Formula  Symmetry  System  lab value  Theory  Remark  Result
PdLa$_{2}$  Pnma  -  -  r²SCAN  -  ρ 7.266 g/cm^3; average nearest-neighbor distance 2.882 angstrom; a-axis lattice constant 7.336 angstrom; b-axis lattice constant 5.241 angstrom; lattice constant c 9.136 angstrom; ⟨d$_{NN}$⟩ (Pd site, 7-fold coordination) 3.109 angstrom
AgInPb5  P4/mmm  -  -  PBEsol  -  K$_{0}$ 44 GPa
2H delafossite AlAgO$_{2}$  -  under +4.5% shear between [0001] and [11-20]  -  HSE06  -  effective mass of electrons 0.51 m0
MoInNaF$_{6}$  P312  using the NaInTiF$_{6}$ cell parameters  -  r²SCAN  doubtful: the cell isn't fully relaxed  largest local magnetic moment (spin contribution) 1.807 Bohr magnetons
NiAl2Se4  C2/m  -  -  BEEF-vdW  not the ground state; doubtful  V/N 19.7 A^3/atom
In2Al3PAs4  Imm2  +3% biaxial strain in the (001) plane  -  evGW@r2SCAN  -  calculated band gap 1.84 eV
Au$_{8}$NbTi  P4/m  -  -  r²SCAN  -  D(E) averaged from about 0.2 eV below to about 0.2 eV above E$_{F}$ 0.533 states/eV per atom; DOS spin polarization near E$_{F}$ 59.01 %; largest local magnetic moment (spin contribution) 0.812 Bohr magnetons
PdRhLaSbAs  P4/nmm  (001)-plane biaxial strain: -4.5%  -  PET-OMat-S (machine-learned potential)  -  V/N 20.2 A^3/atom
Sn$_{2}$TaS$_{2}$Se$_{4}$  P3m1  -  -  r2SCAN+rVV10  -  D(E) averaged from about 0.2 eV below to about 0.2 eV above E$_{F}$ 0.270 states/eV per atom
PdCo$_{2}$Fe$_{5}$  I-4m2  (001)-plane biaxial strain: +0.5%  -  EAM (force field)  -  E$_{strained}$ − E$_{unstrained}$ 0.318 meV per atom; mean in-plane stress (negative in compression) 0.849 GPa
Tl2O6BrCl  R3m  -  -  BLYP  -  formation enthalpy -0.17 eV per atom
Al$_{2}$NiMn  P4/mmm  -  Ni0.5Mn0.5Al (alloy, Pm-3m): saturation moment per atom = 0.385 μB (4 K, vibrating sample magnetometry)  MS0  -  net magnetization 0.58 Bohr magnetons per atom